Computed values

LDA predicts that Ag3Al2GaSe6 in C2 has an average volume per atom of 23.5 Å3/atom.
GGA-PBEsol predicts that rock-salt InAs in Fm-3m (uniaxially strained by -3% along [110]) has an average volume per atom of 22.3 Å3/atom. In experiments on unstrained InAs (F-43m), the volume is 27.79 Å³/atom (diffraction).
PET-MAD-S 1.6 (machine-learned potential) gives SrIrGe3 in Fmm2 an average volume per atom of 20.2 Å3/atom.
PET-OMAD-S (machine-learned potential) predicts that Sn5Ge4Si3 in P3m1 has an average volume per atom of 26.6 Å3/atom.
PET-MAD-S 1.6 (machine-learned potential) predicts that Ge3C in P63mc has an average volume per atom of 17.0 Å3/atom.
PET-MAD-S 1.6 (machine-learned potential) predicts that ZrSnO4 in I41/amd has an average volume per atom of 13.2 Å3/atom.
r²SCAN predicts that Cd4SbAsCl2 in I-4 has an average volume per atom of 31.1 Å3/atom.
r²SCAN predicts that TiNbIr6 in P4/mmm has an average volume per atom of 14.5 Å3/atom.
HSE03 gives stannite-type Cu2ZnGeSe4 an average volume per atom of 22.2 Å3/atom. Experimentally, it has a volume of 21.73 Å³/atom (diffraction).
MACE-MPA-0 (machine-learned potential) gives Sr2AuO2Br in R-3m an average volume per atom of 23.7 Å3/atom.
TM gives MgRh2AgB in P4/mmm an average volume per atom of 14.1 Å3/atom.
HSE predicts that Ta6GaSi in Pm-3 has an average volume per atom of 16.9 Å3/atom.
PET-OMat-S (machine-learned potential) gives CsBaBr3 in Pnma an average volume per atom of 43.5 Å3/atom.
r2SCAN+rVV10 gives CsNa2BiF6 in R3 an average volume per atom of 16.7 Å3/atom.
LDA predicts that LaAgSi in I41md (+2.4% biaxial strain parallel to (001)) has an average volume per atom of 23.2 Å3/atom.
r²SCAN gives AuAg3 in Fmmm an average volume per atom of 17.3 Å3/atom.
r²SCAN gives fluorite-type PtGa2 in Fm-3m (uniaxially strained by -1% along [001]) an average volume per atom of 17.4 Å3/atom. As measured, unstrained PtGa2 (Fm-3m) has a volume of 17.21 Å³/atom (diffraction).
HSE03 gives Sc4SbTe4 in C2/m an average volume per atom of 27.7 Å3/atom.
r²SCAN gives MgCd2HgS4 in I-42m (+1% biaxial strain parallel to (001)) an average volume per atom of 24.9 Å3/atom.
GGA-PBEsol predicts that YKSe2 in P-3m1 has an average volume per atom of 28.6 Å3/atom.
GGA-PBEsol gives Nb2Pd2LiAg in Amm2 an average volume per atom of 15.6 Å3/atom.
OFR2 predicts that InGaP2 in P3m1 (0.5 GPa) has an average volume per atom of 22.5 Å3/atom.
r²SCAN gives HgMg2ZnSeTe3 in Amm2 an average volume per atom of 31.0 Å3/atom.
TM predicts that AlAs in P42/mnm has an average volume per atom of 23.7 Å3/atom. In the lab, AlAs (F-43m) shows a volume of 22.67 Å³/atom (diffraction).
PET-MAD-S 1.6 (machine-learned potential) predicts that A15 V3Au in Pm-3n (-0.8% biaxial strain in the (110) plane) has an average volume per atom of 14.1 Å3/atom. As measured, unstrained V3Au (Pm-3m) has a volume of 15.57 Å³/atom (diffraction).
vdW-DF3-opt1 predicts that Hf2RhCu3 in P4mm has an average volume per atom of 14.9 Å3/atom.
r²SCAN predicts that RuRhAl in Cmcm has an average volume per atom of 13.8 Å3/atom.
MACE-MPA-0 (machine-learned potential) predicts that KGeO6I in P312 has an average volume per atom of 15.7 Å3/atom.
GGA-PBEsol predicts that Pb2Be4S3Se3 in P3m1 has an average volume per atom of 20.6 Å3/atom.
HSE gives TiGaSi in Cmcm (uniaxially strained by -0.8% along [010]) an average volume per atom of 14.8 Å3/atom.
HISS gives In6P3AsSb2 in P3m1 an average volume per atom of 28.4 Å3/atom.
LDA predicts that TiAuIn in F-43m has an average volume per atom of 19.8 Å3/atom.